DFT results

CaSrRu$_{2}$O$_{6}$ in Amm2, no. 38 / DFT (LDA) / magnetization M: 0.00 μB/atom
B1 SiC / PBEsol+D3(BJ) / volume per atom: 8.1 A^3/atom; vs observed: SiC (R3m): volume 10.35 Å³/atom (diffraction)
AuBr, sheet, +6% uniaxial strain in its plane, at right angles to a shortest lattice vector, other dimensions held / TPSS / strain energy: 4.767 meV per atom / uniaxial stress (tension positive): 0.539 N/m
SbBN2 in Cmm2 / rev-vdW-DF2 / average DOS within approximately ±0.4 eV of the Fermi level: 0.353 states/eV per atom
inverse spinel MgGa$_{2}$O$_{4}$ in Imma, no. 74 / PBEsol+D3 (remark: doubtful: it includes the strain energy of another functional's geometry) / formation energy per atom: -2.32 eV/atom
InGaSSe in P$\bar{6}$m2, no. 187, -1% strain applied along the [0001] axis / PBE+D3(BJ) / mean lateral strain ε$_{lat}$: 0.120 %
Fe3Co2Ni in P4/mmm, -1.2% biaxial strain in the (001) plane / DFT (r2SCAN) / magnetization M: 2.21 μB/atom
YOBiS$_{2}$ in P4/nmm, no. 129 / PBE+D3(BJ) / crystal density: 5.964 g/cm^3 / mean nearest-neighbour distance: 2.463 Å / unit-cell edge length a: 3.895 Å / c-axis lattice parameter: 13.87 Å / avg. NN distance at the Y site (4 neighbors): 2.246 Å
SiGe in P3m1 / DFT-PBEsol / elastic constant C$_{33}$: 171.2 GPa / elastic constant C$_{44}$: 49.85 GPa / ν$_{H}$: 0.223 / estimated Vickers hardness (empirical correlation): 8.382 GPa / polycrystalline longitudinal sound velocity: 6.318 km/s / isotropic aggregate V$_{S}$: 3.774 km/s
Tl$_{2}$SnCl$_{6}$ in Fm$\bar{3}$m, no. 225, lattice parameters set to K$_{2}$SnCl$_{6}$ values / DFT-PBE / theoretical lowest direct band-gap energy E$_{dir}$: 2.455 eV
Co$_{3}$NiSi$_{8}$ in Pmmm, no. 47, +3% strain applied along the [001] axis / PW91 / average DOS within approximately ±0.4 eV of the Fermi level: 0.281 states/eV per atom
ZrTiGe2 in Pmmn / DFT-PBEsol / average DOS within approximately ±0.2 eV of the Fermi level: 0.406 states/eV per atom